Li2NiO2, (0001) thin film, roughly 10 Å in thickness, outermost Li sites occupied by Na by r2SCAN → magnetic moment per atom 0.4 Bohr magnetons per atom
Al2Te5 (space group Cmc2_1, #36) by r2SCAN+rVV10 (remark: doubtful) → mh* (harmonic average over directions) 0.518 m_e
technetium trichloride (TcCl3) (space group C2/m, #12), two-dimensional structure, 2-layer slab by rVV10 → calculated VBM–CBM gap 0.0 eV
GaAlS2Se (space group Cm, #8) by PBEsol → mh* (harmonic average over directions) 0.970 m_e, arithmetic mean of the Voigt and Reuss shear moduli 21.29 GPa, Young's modulus (Voigt–Reuss–Hill average) 52.41 GPa, ν (Hill average) 0.231, polycrystalline longitudinal elastic wave velocity vl 4.142 km/s
ZnIrF6 (space group R-3, #148), iron-on-iridium substitution (Fe_{Ir}), substitution level 1/4 by r2SCAN → calculated ε(lowest unoccupied) − ε(highest occupied) 0.000 eV
FrLiWO4 (space group I-4, #82), neutral oxygen self-interstitial (O_{i}), 28-atom simulation cell by DD-r2SCANH (remark: doubtful) → calculated widest gap in the density of states around EF 5.677 eV
ordered In0.25Al0.75N (space group P2_1, #4), phosphorus-on-nitrogen substitution (P_{N}) (site 1 of 4), substitution level 1/16 by r2SCAN+D3(BJ) (remark: doubtful: it includes the strain energy of another functional's geometry) → substitution energy E_sub 3.0 eV
Ta2NbAg6 (space group R-3m, #166) by PET-OMat-S (machine-learned potential) → bulk modulus K 135 GPa
Al3PAsSb (space group C222_1, #20) by r2SCAN (remark: doubtful) → average electron effective mass 0.31 m_e
scheelite-type zirconium silicate, iridium-on-zirconium substitution (Ir_{Zr}), substitution level 1/8 by HSE12s (remark: doubtful) → calculated widest gap in the density of states around EF 2.438 eV; vs experiment: undoped ZrSiO4 (body-centred tetragonal, I41/amd): band gap 6.5 eV (approximate)
(100) LaYBi surface (space group I4/mmm, #139), 8.9 Å thin film by PBEsol → density of states within about 0.2 eV of the Fermi energy 1.289 states/eV per atom
Hf2Zr5TaN8 (space group P1), O substituting for N (site 8 of 8), 1 in 16 by r2SCAN+D3(BJ)-ATM → density of states within about 0.4 eV of the Fermi energy 0.273 states/eV per atom
(100) TaWMo surface (space group Fmm2, #42), 6.4 Å thin film by r2SCAN → WF 4.0 eV
Ni2In3 (space group P-3m1), Mo substituting for Ni, 1 in 12 by r2SCAN → density of states within about 0.4 eV of the Fermi energy 0.427 states/eV per atom
Ti2Nb, (001) thin film, roughly 13 Å in thickness, outermost Ti sites occupied by Hf by MGGAC → density of states within about 0.2 eV of the Fermi energy 1.537 states/eV per atom
ScZr4N5, (110) thin film, thickness ≈ 10 Å, indexed as {210} in the underlying cubic cell, O substituted for the outermost N by HSE06 → calculated VBM–CBM gap 0.0 eV
LaSO (space group Cmce, #64) by PBEsol → average volume per atom 19 Å³/atom; vs experiment: volume 19.43 Å³/atom (diffraction)
Ti5Ge2Si (space group Fmmm, #69) by HSE06 → density of states within about 0.4 eV of the Fermi energy 0.756 states/eV per atom
VW2Ge3Si3 (space group I4mm, #107), indium-on-germanium substitution (In_{Ge}) (next to 1 Ge, 4 Si, 1 V and 4 W), substitution level 1/12 by GAM (remark: doubtful: it includes the strain energy of another functional's geometry) → substitution energy E_sub 2.4 eV
(010) AgInHfS3 surface (space group Cmcm, #63), 15.0 Å thin film by HSE06 → ionization energy 5.1 eV
RaGa2Br6 (space group R3, #146), two-dimensional structure, 4-layer slab by r2SCAN+D3(BJ)+SOC (remark: doubtful) → ionization energy 7.0 eV
NbVS5 (space group P2_1/m, #11), two-dimensional structure, 1L by r2SCAN+D3(BJ) → density of states within about 0.2 eV of the Fermi energy 0.358 states/eV per atom
SrPtZn (space group P4/nmm), (100) surface, 6.5 Å film by GAM → WF 3.3 eV
V8Au (space group I4/mmm, #139) by r2SCAN → lattice constant a 8.923 Å, lattice constant c 3.086 Å, mass per unit volume 8.170 g/cc, mean nearest-neighbour distance 2.538 Å, shortest interatomic distance 2.452 Å